Simulation summary

[GGA-PBEsol] Zr3Ti3Sn2Ge (P-62m): theoretical band gap = 0.00 eV
[OFR2] GaPd6Ba2As (R-3m, #166), -1% [0001] uniaxial strain (remark: doubtful: the average over energy may be far from the value at the Fermi level itself, and can even change the other way): density of states within about 0.2 eV of the Fermi level = 0.315 states/eV per atom
[GGA-PBEsol] Cd2Co2AuRhTa2 (P-4m2, #115), biaxially strained by +3% in the (110) plane: strain normal to the (110) plane = -2.400 %
[PET-OMAD-S (machine-learned potential)] Bi3Ag4Zn4Sb (I4mm, #107): elastic constant C44 = 9.60 GPa, Poisson's ratio (Hill average) = 0.401, longitudinal speed of sound in a polycrystal = 2.983 km/s, transverse speed of sound in a polycrystal = 1.212 km/s, elastic Debye temperature = 149.3 K
[GGA-PBEsol] CoIr2Fe (Pmmn, #59), biaxially strained by +2% in the (001) plane: longest distance from Fe to its first shell of neighbours = 2.708 Å, strain normal to the (001) plane = -1.394 %
[PET-OMat-S (machine-learned potential)] Al3PAsSb (P3m1, #156): formation energy = -0.36 eV per atom
[N12] Cu4PdSr (P-6m2, #187), biaxially strained by +0.75% in the (0001) plane: energy relative to the unstrained cell = 0.699 meV/atom, mean in-plane stress, positive in tension = 1.065 GPa
[HSE06] ordered LaFeSi0.5Ge1.5 (P1, #1): theoretical band gap = 0.00 eV
[GGA-PBEsol] Sr3Al2Cd4 (C2/m) (remark: without LO-TO splitting): highest zone-center phonon = 243 cm⁻¹
[GGA-PBEsol] TiNi2 (Fd-3m): bulk modulus = 202 GPa
[r²SCAN] Al2In4NAs5 (P3m1, #156), 3 GPa: reflectance at 589 nm = 29.58 %, refractive index at 589 nm = 3.349, extinction coefficient at 589 nm = 0.330, refractive index at 193 nm = 1.477, extinction coefficient at 193 nm = 2.514
[HSE06] CaBaSb (P4/nmm, #129): density of states within about 0.2 eV of the Fermi level = 1.433 states/eV per atom
[PET-OMat-S (machine-learned potential)] CuLaOS (P4/nmm, #129): volume = 17.0 Å³ per atom; vs experiment: volume = 17.00 Å³/atom (diffraction)
[r²SCAN] KScSSe (R3m): elastic constant C13 = 26.55 GPa, elastic constant C33 = 87.79 GPa, elastic constant C44 = 31.22 GPa, Poisson's ratio (Hill average) = 0.235, longitudinal speed of sound in a polycrystal = 5.268 km/s, transverse speed of sound in a polycrystal = 3.100 km/s
[GGA-PBEsol] YGeTaO6 (P-31c, #163), in the YTiTaO6 lattice: theoretical smallest direct gap = 3.413 eV
[HSE06+D3] C4H7N3Te2 (P21/c, #14) (remark: doubtful: the cells may differ in a second way, such as a distortion that only some of them made, so their differences needn't come from the stated change): volume = 13.5 Å³ per atom